Computed values

Within DFT (PBE), GaBAsSb (R3m) (under biaxial strain of +2.4% in the (0001) plane) is found to have a V/N of 22 Å³ per atom. LiSbTe₂ (R-3m) was studied in rSCAN, where its V/N equals 29 Å³ per atom. Within PET-OMat-S+D3(BJ) (machine-learned potential), GeSiC₂ (P-6m2) is found to have a V/N of 14 Å³ per atom. zinc-blende ZnSe was studied in DFT (PBE), where its V/N equals 24 Å³ per atom. In experiments on it, the volume is 22.55 Å³/atom (diffraction). B2 RuTi was studied in RPBE, where its V/N equals 15 Å³ per atom. As measured, it has a volume of 14.42 Å³/atom (diffraction). Within MS2, GeSi₃ (P-4m2) (under biaxial strain of +3.6% in the (110) plane) is found to have a V/N of 22 Å³ per atom. Within DFT-LDA, PdB (Pnma) is found to have a V/N of 10 Å³ per atom. Ta₂MoN₃ (P-6m2) was studied in PET-MAD-S 1.6 (machine-learned potential), where its V/N equals 11 Å³ per atom. Zr₂CN (P4/mmm) (superlattice period 1 + 1) was studied in r2SCAN meta-GGA, where its V/N equals 13 Å³ per atom. face-centered tetragonal In (at a pressure of 2 GPa) was studied in PET-OMAD-S (machine-learned potential), where its V/N equals 25 Å³ per atom. In the lab, In (I4/mmm) at ambient pressure shows a volume of 26.14 Å³/atom (diffraction). Within PET-OMAD-S (machine-learned potential), MgCN₂ (C2/m) is found to have a V/N of 11 Å³ per atom. Within MACE-MPA-0 (machine-learned potential), Hf₂Ir (I4/mcm) is found to have a V/N of 20 Å³ per atom. YB₆ (Pm-3m) was studied in AM05, where its V/N equals 10 Å³ per atom. Within PET-OMAD-S (machine-learned potential), InAlPAs (Pmm2) is found to have a V/N of 24 Å³ per atom. cubic KTaO₃ (under biaxial strain of +0.75% in the (001) plane) was studied in DFT (PBEsol), where its V/N equals 13 Å³ per atom. In experiments on unstrained KTaO3 (Pm-3m), the volume is 12.69 Å³/atom (298 K, diffraction). B2 AuZn (Pm-3m) was studied in DFT-LDA, where its V/N equals 15 Å³ per atom. In the lab, it shows a volume of 15.48 Å³/atom (diffraction). Within LAK, B3 BeTe is found to have a V/N of 23 Å³ per atom. SrCaS₂ (P4/mmm) was studied in DFT (PBEsol), where its V/N equals 25 Å³ per atom. Within EAM (force field), hcp Mg is found to have a V/N of 23 Å³ per atom. When Mg (P63/mmc) is measured, the volume is 23.24 Å³/atom (diffraction). D022 TiAl₃ (at a pressure of 1.5 GPa) was studied in DFT-LDA, where its V/N equals 15 Å³ per atom. Ta2NbN3 (P-62m) was studied in MACE-MPA-0 (machine-learned potential), where its V/N equals 11 Å³ per atom. Within r2SCAN+rVV10, 3R-WSe₂ is found to have a V/N of 21 Å³ per atom. Experiment gives WSe2 (P63/mmc) a volume of 20.26 Å³/atom (diffraction). Within DFT (PBEsol), ScAlN2 (P-4m2) is found to have a V/N of 12 Å³ per atom. Within r2SCAN meta-GGA, RbN₃ (P4/mmm) is found to have a V/N of 19 Å³ per atom. Within DFT-LDA, B₂NP (Amm2) (-3% uniaxial deformation along [100]) is found to have a V/N of 10 Å³ per atom. Within PET-OMAD-S (machine-learned potential), TiMo (Pm-3m) is found to have a V/N of 15 Å³ per atom. Within PET-OMAD-S (machine-learned potential), PbSnSSe (R3m) is found to have a V/N of 26 Å³ per atom. Within DFT (PBEsol), AlB2-type YB₂ is found to have a V/N of 12 Å³ per atom. In experiments on it, the volume is 11.98 Å³/atom (diffraction). Within optB88-vdW, SnGe (P6₃mc) is found to have a V/N of 30 Å³ per atom. Within DFT (PBE), TiMo₃ (Cmmm) is found to have a V/N of 16 Å³ per atom. fcc Ir (Fm-3m) (at a pressure of 10 GPa) was studied in rev-vdW-DF2, where its V/N equals 14 Å³ per atom. Experimentally, Ir (Fm-3m) at ambient pressure has a volume of 14.15 Å³/atom (diffraction). tetragonal LaC₂ was studied in PET-OMat-S (machine-learned potential), where its V/N equals 17 Å³ per atom. Experiment gives LaC2 (I4/mmm) a volume of 16.95 Å³/atom (diffraction).